Experimentally, Cu2HgGeS4 (high-temperature orthorhombic, Pmn21) has a band gap of 1.6 eV. When stannite-type Cu2HgGeS4 is calculated with HSEsol, the computed widest gap near the Fermi level is 1.035 eV and the computed gap between filled and empty levels is 1.035 eV.
In experiments on TmPt3 (Pm-3m), the volume is 16.48 Å³/atom (diffraction). When L12 TmPt3 is calculated with r2SCAN, the volume is 17 Å³ per atom.
We ran PBEsol on Na4TaNb3Se6Te2 [Cm] and found that its density is 6.316 g/cm³, its mean distance to the nearest neighbour is 2.706 Å, its lattice constant a is 31.18 Å, its lattice constant b is 3.567 Å, its lattice constant c is 6.177 Å and its β of the conventional cell is 101.4 °.
We ran PBEsol on a neutral As-site vacancy (next to 3 Al and 1 Ga) in Ga3Al3N4As2 [P3m1] (36-atom cell) and found that its density of states within about 0.4 eV of the Fermi level is 0.099 states/eV per atom.
When CsLiTlBi [R3m] is calculated with PBEsol, the hole mass (harmonic mean over directions) is 0.346 m_e, the shear modulus (Hill average) is 9.06 GPa, the Young's modulus (Hill average) is 23.07 GPa, the elastic constant C11 is 32.65 GPa and the elastic constant C12 is 13.79 GPa.
When Ca2MgS3 [P-3m1] is calculated with HSE06, the lattice constant a is 3.912 Å, the lattice constant c is 9.583 Å, the density is 2.624 g/cm³, the mean distance to the nearest neighbour is 2.742 Å and the shortest distance between two atoms is 2.671 Å.
We ran HSE06 on a (100) slab of YNi2Zn4 (about 10 Å thick (on the ordered crystal's own axes), with Mg for the outermost Zn) and found that its work function is 3.6 eV.
When the Ni2AuZn (100) surface [Pmmn] (10.6 Å film) is calculated with r2SCAN, the mean distance to the nearest neighbour is 2.527 Å, the distance between the film's outermost nuclei is 8.723 Å and the shortest distance between two atoms is 2.488 Å.
We ran LDA on the BaCaSb (100) surface [P4/nmm] (12.3 Å film) (remark: doubtful: it includes the strain energy of another functional's geometry) and found that its surface energy is 0.6 J/m².
We ran PBEsol on Sc3TaNb2C6 [C2/m] and found that its elastic Debye temperature is 735.3 K.
When CsRbSr2Sb2 [P4mm] is calculated with AK13, the hole mass (harmonic mean over directions) is 1.401 m_e.
When Mn2Fe4CoNi2Pd3 [Pmm2] is calculated with PBEsol, the mean distance from Pd to its 12 nearest neighbours is 2.634 Å.
When a neutral Al self-interstitial in Ga3Al3PAs5 [Pm] (24-atom cell) is calculated with HSE06, the computed widest gap near the Fermi level is 0.805 eV and the computed gap between filled and empty levels is 0.000 eV.
When Hf2Mo3Ge4 [P2_1/c] is calculated with PET-OMAD-S (machine-learned potential) (remark: without LO-TO splitting), the top optical phonon is 301 cm⁻¹.
When the NaHgSe (010) surface [C2/m] (5.4 Å film) is calculated with PET-OMat-S (machine-learned potential), the surface energy is 0.2 J/m².
When the (010) surface of BaMgO2 [Pnma] (8.7 Å film) is calculated with MS0, the ionization potential is 3.7 eV.
When Sn substituting for Ti (site 2 of 2) in D024 TiPd3 [P63/mmc] (1 in 12) is calculated with r2SCAN, the substitution energy is 0.6 eV.
When neutral antisite W on the Ta sublattice in TaW5 [C2/m] (36-atom cell) is calculated with PBEsol, the density of states within about 0.4 eV of the Fermi level is 0.413 states/eV per atom.
When the (001) surface of BaRhIn2 [Cmcm] (16.0 Å film) is calculated with rMS-RPBEl, the work function is 3.4 eV.
When neutral antisite N on the As sublattice (site 1 of 2) in InGa2N2As [P3m1] (48-atom cell, from the pure elements) is calculated with vdW-DF3-opt2 (remark: doubtful: it includes the strain energy of another functional's geometry), the defect formation energy is -0.9 eV.
When a P-on-Te substitution (next to 6 Te) in PbTe3 [P4/nmm] (1 in 24) is calculated with r2SCAN (remark: doubtful: the k-mesh, or the interpolation on it, may be too coarse), the density of states within about 0.4 eV of the Fermi level is 0.390 states/eV per atom.
We ran optB88-vdW on a neutral N vacancy in cubic Hf3N4 [I-43d] (28-atom cell, N-rich) (remark: doubtful: it includes the strain energy of another functional's geometry) and found that its defect formation energy is 4.0 eV.
We ran SCAN on ZnCdGe2O6 [R3] and found that its hole mass (harmonic mean over directions) is 1.892 m_e.
When In3Te [Pnma] is calculated with LDA (remark: doubtful: it includes the strain energy of another functional's geometry), the energy of formation is -0.1 eV per atom.
Experiment gives Re3As7 (Im-3m) a = 8.716 Å (diffraction). When Re3As7 [Im-3m] is calculated with r2SCAN, the lattice constant a is 8.797 Å.
We ran PBEsol on HfTiB4 [I-4m2] and found that its computed band gap is 0.0 eV.
We ran LDA on neutral O at an interstitial site in Ba2Au3Si [Pmm2] (24-atom cell, from the pure elements) (remark: doubtful: it includes the strain energy of another functional's geometry) and found that its defect formation energy is -4.6 eV.
When a sheet of ZrTi2Te6 [P-31m] (2 layers) is calculated with HSE06, the computed band gap is 0.0 eV.
We ran r2SCAN on the MnCo5 (101) surface [P4/mmm] (7.1 Å film) (remark: doubtful: it includes the strain energy of another functional's geometry) and found that its surface energy is 2.5 J/m².
We ran MS-PBEl on a neutral Si-site vacancy (site 2 of 4) in Sn3Si4 [C2/m] (42-atom cell) and found that its density of states within about 0.4 eV of the Fermi level is 0.128 states/eV per atom.
When a Cd-on-Al substitution in MgTi2Ir2Co2Al [P-4m2] (1 in 4) is calculated with r²SCAN+rVV10, the density of states within about 0.4 eV of the Fermi level is 0.348 states/eV per atom, the spin polarisation near the Fermi level is 43.77 %, the net spin moment of the cell is 3.24 μB and the largest spin moment on one atom is 1.120 μB.
When a Zn-on-Mg substitution in MgTiFe4 [F-43m] (1 in 4) is calculated with PBEsol (remark: doubtful), the density of states within about 0.4 eV of the Fermi level is 0.806 states/eV per atom, the spin polarisation near the Fermi level is 5.56 %, the net spin moment of the cell is 21 μB and the largest spin moment on one atom is 1.610 μB.